Simulation summary

Compound; Symmetry; Case; Functional; Calculated electronic band gap [eV]; experiment
Pb2SeTe; Pmm2; -; PBE0; 1.52; PbSe0.5Te0.5 (alloy, Fm-3m): band gap = 0.3 eV (300 K, optical gap)
MgTl2SiTe4(100) slab; I-42m, no. 121; 4.2 Å film; HISS; 1.54; -
SrInAlTe4; -; thin film exposing the (100) face, about 12 Å thick (on the ordered crystal's own axes), with S for the outermost Te; HISS; 2.22; -
Zn2SnAs3(010) slab; Cc, no. 9; 6.1 Å film; DFT-HSE06; 0.00; -
CaIn2PbBr6; R3; -; DFT-HSE06; 3.86; -
LaPdIn2; -; thin film exposing the (001) face, about 11 Å thick, with Sn for the outermost In; HISS; 0.00; -
BaTiO3; P2_1/m, no. 11; -; vdW-DF; 3.75; BaTiO3 (P4mm): band gap = 3.3 eV (n-type)
Zn3SnSe4; I-42m, no. 121; -; DFT-HSE06; 1.22; -